DFT results

r2SCAN+rVV10 gives CrNa2SbTe4 (P2/m, monoclinic) a calculated direct band gap of 0.19 eV and a calculated energy gap including spin-orbit interaction of 0.00 eV. HSE06 predicts that La3RbF10 (Fm-3m, cubic) has a calculated direct band gap of 8.75 eV and a calculated energy gap including spin-orbit interaction of 8.71 eV. HSE06 predicts that ThLiCsO3 (Cmcm, orthorhombic) has a calculated direct band gap of 5.39 eV, a calculated energy gap including spin-orbit interaction of 5.03 eV and a calculated spin-orbit-corrected direct band-gap energy of 5.12 eV. HSE06 gives C6H4F3N (P212121) a calculated direct band gap of 4.70 eV and a calculated energy gap including spin-orbit interaction of 4.68 eV. HSE06 predicts that Fe2Li4O5 (Cmmm, orthorhombic) has a calculated direct band gap of 3.50 eV. r2SCAN+rVV10 gives KTl2SbCl6 (R3) a calculated direct band gap of 3.34 eV and a calculated energy gap including spin-orbit interaction of 3.17 eV. HSE06 predicts that CrSrNaH6 (F-43m, cubic) has a calculated direct band gap of 5.02 eV. GW (G0W0@r2SCAN) predicts that tetragonal zirconium oxysulfide has a calculated direct band gap of 1.85 eV, a quasiparticle residue at the top of the valence band of 0.78, a CBM quasiparticle weight Z of 0.80, a calculated energy gap including spin-orbit interaction of 1.80 eV and a calculated spin-orbit-corrected direct band-gap energy of 1.80 eV. HSE06 predicts that NaKCsAs (P-3m1, trigonal) has a calculated direct band gap of 0.90 eV and a calculated energy gap including spin-orbit interaction of 0.83 eV. HSE06 predicts that TcHgTl2Cl8 (P-1, triclinic) has a calculated direct band gap of 2.82 eV. r2SCAN+rVV10 gives C16H10Cl2N2O4 (P21/c, monoclinic) a calculated direct band gap of 1.18 eV. When Ga2S3 (monoclinic, Cc) is measured, the band gap is 3.05 eV (single crystal, 300 K, thermoreflectance). HSE06 predicts that hexagonal gallium sesquisulfide has a calculated direct band gap of 2.93 eV and a calculated energy gap including spin-orbit interaction of 2.93 eV. HSE06 gives ScYS3 (Pnma, orthorhombic) a calculated direct band gap of 2.95 eV and a calculated energy gap including spin-orbit interaction of 2.75 eV. r2SCAN+rVV10 predicts that Cs5Au2OI (Immm) has a calculated direct band gap of 1.15 eV and a calculated energy gap including spin-orbit interaction of 1.07 eV. HSE06 gives SnMnF6 (R-3, rhombohedral) a calculated direct band gap of 4.08 eV and a calculated energy gap including spin-orbit interaction of 4.08 eV. HSE06 predicts that Fe2FrTe3 (Cmcm, orthorhombic) has a calculated direct band gap of 1.55 eV and a calculated energy gap including spin-orbit interaction of 1.43 eV. HSE06 gives TlK3Br6 (P21/c, monoclinic) a calculated direct band gap of 2.97 eV, a calculated energy gap including spin-orbit interaction of 2.84 eV and a calculated spin-orbit-corrected direct band-gap energy of 2.84 eV. HSE06 predicts that C4H9FNO3P (P212121, orthorhombic) has a calculated direct band gap of 7.43 eV and a calculated energy gap including spin-orbit interaction of 7.43 eV. HSE06 gives Cs2LiYbAt6 (Fm-3m) a calculated direct band gap of 0.48 eV. HSE06 predicts that TaCl2F2 (Immm, orthorhombic) has a calculated direct band gap of 3.26 eV, a calculated energy gap including spin-orbit interaction of 3.05 eV and a calculated spin-orbit-corrected direct band-gap energy of 3.22 eV. As measured, ScCuSrS3 (Cmcm) has a band gap of 2.24 eV (powder, diffuse reflectance). HSE06 gives ScCuSrS3 (C2/m, monoclinic) a calculated direct band gap of 1.45 eV and a calculated energy gap including spin-orbit interaction of 1.37 eV. HSE06 predicts that FePO4 (Pna21) has a calculated direct band gap of 4.38 eV. r2SCAN+U gives chromium antimonate (CrSbO4) (I41md, tetragonal) a calculated direct band gap of 2.12 eV and a calculated energy gap including spin-orbit interaction of 1.53 eV. r2SCAN+rVV10 gives Bi2CaBa2 (Ibam, orthorhombic) a calculated direct band gap of 0.87 eV and a calculated energy gap including spin-orbit interaction of 0.59 eV.